Simulation summary

1. Zr4Cu2In5 in I4/mmm, (001)-oriented surface: r²SCAN work function 3.76 eV
2. β-MoB2 in R-3m, (10-14) surface: r2SCAN+rVV10 work function 4.84 eV
3. W5N6 in P6_3/mcm, (10-10)-oriented surface: r²SCAN work function 4.28 eV
4. C49 titanium disilicide, (021)-oriented surface: r²SCAN work function 4.85 eV; vs lab value: TiSi2 (Fddd): work function = 4.53 eV (photoemission in ultrahigh vacuum)
5. BaMg11Au in C2/m, (001)-oriented surface: r²SCAN work function 2.88 eV
6. Ca2Pd4As3 in I-4m2, (114)-oriented surface: r²SCAN work function 4.25 eV
7. PtTh3Te2 in C2/m, (021)-oriented surface: r2SCAN+rVV10 work function 3.24 eV
8. MoCoB in Pnma, (101)-oriented surface, without spin polarization: r²SCAN work function 4.82 eV